First-principles data

We ran HISS on tetragonal YScAs2O8 [#119] and found that its mean atomic volume is 12.2 Å³/atom.
When CaNbOsGa [F-43m] is calculated with CAM-B3LYP, the mean atomic volume is 16.9 Å³/atom.
We ran HSEsol on PbSnS2 [P4/mmm] and found that its mean atomic volume is 24.7 Å³/atom.
When orthorhombic ZrMo3C2N2 [#47] is calculated with r2SCAN, the mean atomic volume is 10.7 Å³/atom.
We ran PBEsol on MoN2 [P63/mmc] (at 2.5 GPa) and found that its mean atomic volume is 9.2 Å³/atom.
When trigonal Ta3ZrW2C3 [#156] is calculated with r2SCAN, the mean atomic volume is 13.8 Å³/atom.
We ran PET-MAD-S 1.6 (machine-learned potential) on herzenbergite (SnS) and found that its mean atomic volume is 25.3 Å³/atom. In the lab, it shows a volume of 24.19 Å³/atom (diffraction).
We ran PBEsol on VRuIr2O8 [Immm] (remark: doubtful) and found that its mean atomic volume is 10.3 Å³/atom.